Simulation summary

Formula; Space group; System; Functional; Remark; Result; experimental value
ZrTi₂; No. 191; (213̄1) slab; r2SCAN+rVV10; -; surface energy γ 2.32 J m⁻²; -
Ca₄MnO₅; No. 12; -; r2SCAN+U; -; "shear modulus 76 GPa; Young modulus 190 GPa"; -
LiIrGe₄; No. 140; -; r2SCAN+rVV10; -; proportion of the equilibrium crystal habit covered by {001} faces 10.6 %; -
TiCoSi; No. 62; (101) slab; r²SCAN; -; ΔE_ads of undissociated H₂O at the r²SCAN level -1.07 eV; -
K₂Dy₄Cu₄S₉; No. 12; -; r²SCAN; -; B0 61 GPa; -
MnP-type PdGe; -; -; GGA-PBEsol; -; volume per atom 15.8 Å^3/atom; volume = 15.75 Å³/atom (diffraction)
HfTiC; No. 12; -; GGA-PBEsol; -; "shear modulus 70 GPa; Young modulus 180 GPa"; -
Sm₃Au₃Sb₄; No. 220; (321) slab; r2SCAN+rVV10; may be polar; surface energy γ 1.20 J m⁻²; -